{"compound": "Ta₂VN₃", "space_group": "P-6, hexagonal", "system": "niobium-on-tantalum substitution (Nb_{Ta}) (6-fold site), under -2.25% of biaxial strain in the (0001) plane, 25% Nb", "method": "LDA", "remark": "doubtful", "density of states within about 0.4 eV of the Fermi level [states/eV per atom]": 0.196}
{"compound": "BC8 C", "system": "(0 0 1) surface, 6.7 Å film, hydrogen-capped", "method": "HSE06@PBE", "calculated band gap [eV]": 3.38, "expt.": "bulk C (diamond, Fd-3m): band gap 5.5 eV (300 K)"}
{"compound": "ordered InSe₀.₅S₀.₅", "space_group": "Pmn2₁, orthorhombic", "method": "PBE", "calculated smallest direct gap [eV]": 1.481}
{"compound": "B₂TaNbO₈", "space_group": "I-4m2, tetragonal", "system": "neutral tantalum antisite on the niobium site (Ta_{Nb}), 48-atom cell, from the pure elements", "method": "r2SCAN", "remark": "doubtful: it includes the strain energy of another functional's geometry", "formation energy [eV]": -0.66}
{"compound": "VS₂", "space_group": "P-3m1, trigonal", "system": "nanosheet, 4 layers", "method": "LDA", "work function [eV]": 5.73}
{"compound": "Sn₂Sb₂Te₅", "space_group": "Cm, monoclinic", "system": "(0 1 0) surface, 9.3 Å film", "method": "PBEsol", "mean distance to the nearest neighbour [Å]": 2.939, "distance between the film's outermost nuclei [Å]": 6.964, "shortest distance between two atoms [Å]": 2.814}
{"compound": "Ta₂NbGe₆", "space_group": "C222, orthorhombic", "system": "(0 0 1) surface, 20.5 Å film", "method": "r2SCAN", "calculated band gap [eV]": 0.00}
{"compound": "B1 HfC", "system": "(1 1 0) surface, 6.6 Å film", "method": "r2SCAN", "density of states within about 0.2 eV of the Fermi level [states/eV per atom]": 0.167}
{"compound": "GeSi₂N₄", "space_group": "P2₁/m, monoclinic", "method": "PBE0@PBE", "calculated smallest direct gap [eV]": 5.982}
{"compound": "SnSi₂Ge₃", "space_group": "I-4m2, tetragonal", "method": "HSE06", "calculated smallest direct gap [eV]": 0.816}
{"compound": "ordered HgTe₀.₅S₀.₅", "space_group": "P-4m2, tetragonal", "method": "PBEsol", "shear modulus (Hill average) [GPa]": 11.73, "Young's modulus (Hill average) [GPa]": 32.61, "energy of mixing from HgTe and HgS in the F-43m structure [meV/atom]": 31.09, "Poisson's ratio (Hill average)": 0.390, "longitudinal speed of sound in a polycrystal [km/s]": 2.885, "transverse speed of sound in a polycrystal [km/s]": 1.227}
{"compound": "Cs₄TlIn₃I₈", "space_group": "P-3m1, trigonal", "method": "PBE", "volume [Å³ per atom]": 52.0}
{"compound": "famatinite-type Cu₃SbSe₄", "system": "(1 0 0) surface, 5.7 Å film", "method": "PBE", "mean distance to the nearest neighbour [Å]": 2.377, "distance between the film's outermost nuclei [Å]": 5.665, "shortest distance between two atoms [Å]": 2.324}
{"compound": "MnFeNi", "space_group": "I4mm", "method": "MACE-MPA-0 (machine-learned potential)", "lowest optical phonon at the zone centre (negative if imaginary) [cm⁻¹]": 121.7}
{"compound": "InAlS3", "space_group": "R32", "method": "PBEsol", "volume [Å³ per atom]": 19.5}
{"compound": "Zn3CdO4", "space_group": "P-43m", "method": "PBEsol", "remark": "doubtful: the gap is so narrow that the bands may be inverted", "hole mass (harmonic mean over directions) [m_e]": 0.165}
{"compound": "ordered Ga₀.₅Al₀.₅N", "space_group": "P3m1, trigonal", "system": "carbon-on-nitrogen substitution (C_{N}) (site 3 of 6), 1 in 24", "method": "HSEsol", "remark": "doubtful", "net spin moment of the cell [μB]": 1}
{"compound": "PtVSi", "space_group": "P6₃/mmc, hexagonal", "system": "(10-10) surface, 3.6 Å film", "method": "PBEsol", "surface energy [J/m²]": 2.08}
{"compound": "W6Mo", "space_group": "C2/m", "method": "PBE", "density of states within about 0.2 eV of the Fermi level [states/eV per atom]": 0.471}
{"compound": "L10 IrV", "system": "(1 1 0) surface, 9.6 Å film", "method": "vdW-DF-cx", "remark": "doubtful: it includes the strain energy of another functional's geometry", "surface energy [J/m²]": 3.68}
{"compound": "SnSSe", "space_group": "P6₃mc, hexagonal", "system": "nanosheet, 1 layer", "method": "r²SCAN+D3(BJ)", "remark": "doubtful", "ionization potential [eV]": 6.65}
{"compound": "rock-salt KCl", "system": "(1 1 0) surface, 6.6 Å film", "method": "PBEsol", "calculated band gap [eV]": 4.21, "expt.": "bulk KCl (NaCl type, Fm-3m): band gap 8.5 eV"}
{"compound": "hexagonal Na₃Sb", "system": "(0001) surface, 9.5 Å film", "method": "PBE", "electron affinity [eV]": 2.23, "expt.": "Na3Sb (P63/mmc): electron affinity 2.1 eV"}
{"compound": "CaMoO₄", "space_group": "I4₁/a, tetragonal", "system": "(0 0 1) surface, 13.8 Å film", "method": "LDA", "calculated smallest direct gap [eV]": 3.301, "expt.": "bulk CaMoO4 (tetragonal scheelite, I41/a): band gap 3.79 eV (powder, UV-vis diffuse reflectance)"}
{"compound": "PdNiGe₂", "space_group": "Pmn2₁, orthorhombic", "system": "(1 0 0) surface, 3.6 Å film", "method": "PBE", "density of states within about 0.2 eV of the Fermi level [states/eV per atom]": 0.579}
{"compound": "MgCuAl₂", "system": "thin (001)-oriented layer, about 14 Å thick, with Ti for the outermost Al", "method": "PBEsol", "mean distance to the nearest neighbour [Å]": 2.545, "height between the outermost atoms [Å]": 13.48, "distance from a replaced site to the nearest atom of the rest of the film [Å]": 2.494}
{"compound": "HgZn₅SeTe₅", "space_group": "P3m1, trigonal", "system": "gallium-on-zinc substitution (Ga_{Zn}) (site 2 of 5), 1 in 15", "method": "HSE06", "calculated widest gap near the Fermi level [eV]": 0.589, "calculated gap between filled and empty levels [eV]": 0.000}
{"compound": "HfW", "space_group": "Pm-3m, cubic", "system": "(1 1 0) surface, 14.0 Å film", "method": "PBE", "work function [eV]": 4.34}
{"compound": "YFeNiPt3", "space_group": "P-6m2", "method": "PBEsol", "volume [Å³ per atom]": 16.2}
{"compound": "MoTaS4", "space_group": "P-6m2", "method": "rev-vdW-DF2", "lattice constant a [Å]": 3.246, "lattice constant c [Å]": 12.26}
{"compound": "Li₃Al₂GaO₆", "space_group": "C2/m, monoclinic", "system": "(0 1 0) surface, 4.3 Å film", "method": "PBEsol", "electron affinity [eV]": 3.03}
{"compound": "Li₅AgCl₆", "space_group": "P-3m1, trigonal", "system": "sulfur-on-chlorine substitution (S_{Cl}) (site 2 of 3), 1 in 24", "method": "PBEsol", "lattice constant a [Å]": 3.635, "lattice constant c [Å]": 17.80, "mean distance from the doped site to its 6 nearest neighbours [Å]": 2.499, "change in volume per atom [%]": 0.122}